Simulation summary

Within r²SCAN, Li₂NiO₂F in C2/m is found to have a net magnetization of 0.17 μB/atom. Ga₄PAs₂Sb in Cm (fixed In₄PAs₂Sb cell) was studied in GGA-PBEsol, where its average nearest-neighbour interatomic distance equals 2.589 Å and its ⟨d⟩ from the Ga site to its 4 NNs equals 2.661 Å. Co₃PdFe₃ in R3 was studied in revPBE, where its density of states N(E) averaged over approximately EF ± 0.2 eV equals 0.860 states/eV per atom, its spin polarization P close to the Fermi level equals -67.00 % and its largest local spin magnetic moment μ_spin equals 2.796 μ_B. ScCu₂GaO₄ in P3̄m1 (fixed ScCu₂InO₄ cell) was studied in r2SCAN0, where its theoretical energy gap equals 2.86 eV. IrNiSi₂ in Pmn2₁ was studied in GGA-PBEsol, where its density of states N(E) averaged over approximately EF ± 0.2 eV equals 0.179 states/eV per atom. TaMo3S8 in Imm2 (+0.5% uniaxial strain along [001]) was studied in PBE+D3(BJ) (remark: doubtful), where its density of states N(E) averaged over approximately EF ± 0.4 eV equals 0.228 states/eV per atom. Within LDA, Zr₂CoNiSi₄ in Pm (ε_biax = +0.75% in the (001) plane) is found to have a density of states N(E) averaged over approximately EF ± 0.2 eV of 0.349 states/eV per atom. Within PBE+D3(BJ), AlBNP in P6̄m2 is found to have a ρ of 2.449 g/cm^3, an average nearest-neighbour interatomic distance of 1.822 Å, an a-axis lattice constant of 3.157 Å, a c of 6.503 Å and a ⟨d⟩ from the P site to its 3 NNs of 1.822 Å. sodium bismuthate in R3c (fixed NaNbO₃ cell) was studied in MACE-MPA-0 (machine-learned potential), where its isotropic shear modulus μ (Hill approximation) equals 48.14 GPa, its VRH Young's modulus equals 130.4 GPa, its elastic constant C11 equals 223.3 GPa, its elastic constant C12 equals 126.9 GPa, its elastic constant C13 equals 120.9 GPa and its elastic constant C33 equals 175.6 GPa. Within GGA-PBEsol, TaSiC₂ in P3m1 is found to have a cell volume per atom of 12.1 Å3/atom. Within r²SCAN, HfZrNbN₃ in P3m1 (ε_biax = +1.6% in the (0001) plane) is found to have an a-axis lattice constant of 3.243 Å, a c of 7.658 Å, a ρ of 9.633 g/cm^3, an average nearest-neighbour interatomic distance of 2.240 Å, a minimum first-shell coordination distance d_min of Hf of 2.220 Å and a largest Hf–ligand distance in the first coordination shell of 2.269 Å. Within GGA-PBEsol, Fe₂Co₃Pt in Cmmm (uniaxial [001] strain of -3%) is found to have a cell volume per atom of 11.6 Å3/atom. hcp cobalt in P6₃/mmc was studied in GGA-PBE, where its ρ equals 9.044 g/cm^3, its average nearest-neighbour interatomic distance equals 2.475 Å, its a-axis lattice constant equals 2.490 Å, its c equals 4.029 Å and its ⟨d⟩ from the Co site to its 12 NNs equals 2.483 Å. When Co (P63/mmc) is measured, the density is 8.8 g/cm³ (hcp, 298 K) and a = 2.51 Å (hexagonal). Within rVV10, C in Fmmm (+1.5% shear strain between [010] and [001]) (remark: without LO-TO splitting) is found to have a highest-frequency Γ mode without LO–TO splitting of 1543 1/cm. In experiments on C (Fmmm), the highest zone-centre phonon is 1584 cm⁻¹ (nanostructure, Raman). Within GGA-PBEsol, Na₂NiCl₄ in I4₁/amd (ferromagnetically ordered) is found to have a largest local spin magnetic moment μ_spin of 1.427 μ_B. Within GGA-PBE, Cs2MnS2 in Ibam (+2% uniaxial strain along [001], other dimensions held) is found to have an average nearest-neighbour interatomic distance of 2.910 Å, a minimum first-shell coordination distance d_min of S of 2.464 Å and a largest S–ligand distance in the first coordination shell of 2.464 Å. BN in Fmm2 was studied in rev-vdW-DF2, where its theoretical direct gap Eg,dir equals 4.497 eV. As measured, BN (hexagonal layered, P63/mmc) has a smallest direct gap of 6.36 eV (film, 300 K, photocurrent excitation spectroscopy). Mg₆SeSTe₄ in C222 was studied in MS2, where its theoretical energy gap equals 2.70 eV. Within r²SCAN, Hf₃MoN₂ in Amm2 (+3.6% strain along [001], no Poisson relaxation) is found to have a density of states N(E) averaged over approximately EF ± 0.2 eV of 0.508 states/eV per atom. Co₆GeSi₅ in Pmm2 was studied in SevenNet-l3i5 (machine-learned potential), where its B0 equals 173 GPa. TlNbSn₂ in P6₃mc was studied in GGA-PBEsol, where its density of states N(E) averaged over approximately EF ± 0.2 eV equals 0.570 states/eV per atom. Ti4VCN4 in Immm was studied in GGA-PBEsol, where its theoretical energy gap equals 0.00 eV. tellurium-I (uniaxial [11̄00] strain of +1%) was studied in optB86b-vdW, where its cell volume per atom equals 33.5 Å3/atom. In experiments on unstrained Te (P3221), the volume is 33.77 Å³/atom (diffraction). Within PET-OMAD-S (machine-learned potential), Ge₅SiN₈ in I4̄ is found to have a B0 of 199 GPa. Within GGA-PBE, Na₂CdSn in P6₃/mmc is found to have a cell volume per atom of 28.2 Å3/atom. Measurements on Na2CdSn (P63/mmc) find a volume of 27.25 Å³/atom (diffraction). Within GGA-PBEsol, Zn3As2 in Pn-3m is found to have a density of states N(E) averaged over approximately EF ± 0.2 eV of 0.196 states/eV per atom. Within PET-MAD-S 1.6 (machine-learned potential), Mg₂ZnO₃ in Immm (ε_biax = +1% in the (010) plane) is found to have a cell volume per atom of 9.5 Å3/atom. Pt₂Ag₂AlAs in P4mm was studied in GGA-PBEsol, where its ΔEf equals -0.22 eV/atom. Within GGA-PBEsol, Ag₃Mg₅ in Amm2 is found to have a cell volume per atom of 18.9 Å3/atom. Within MS2, rutile VO2 in P42/mnm (started as P21/c) (remark: doubtful: it includes the strain energy of another functional's geometry) is found to have a ΔEf of -2.58 eV/atom. In experiments on VO2 (P42/mnm), the formation enthalpy is -2.46 eV/atom (tetragonal). AlBNAs in P3m1 was studied in LDA (remark: without LO-TO splitting), where its highest-frequency Γ mode without LO–TO splitting equals 876 1/cm. Ga₂AlSbAs₂ in Cm was studied in GGA-PBEsol, where its ΔEf equals -0.26 eV/atom.